r2SCAN run on Co₂Ir in Cmcm, orthorhombic finished: volume per atom = 12.3 Å3/atom
r2SCAN run on AgCu₂SbSe₄ in I4̄, tetragonal finished: volume per atom = 24.2 Å3/atom
r2SCAN run on stannite-type Cu₂ZnSiS₄ finished: volume per atom = 17.9 Å3/atom; vs experimental value: Cu2ZnSiS4 (Pmn21): volume = 18.26 Å³/atom (296 K, diffraction)
r2SCAN+D4 run on Bi3AsTe6 in R3m finished: volume per atom = 33.5 Å3/atom
r2SCAN run on Nd₂Rh₄Sn₃ in Cmce, orthorhombic finished: volume per atom = 20.2 Å3/atom
r2SCAN run on Zr₂Hg in I4/mmm, tetragonal finished: volume per atom = 22.4 Å3/atom
r2SCAN+rVV10 run on CuMg₂InSe₄ in I4̄2m, tetragonal finished: volume per atom = 25.1 Å3/atom
r2SCAN run on Ag₂CuSbSe₄ in I4̄, tetragonal finished: volume per atom = 25.8 Å3/atom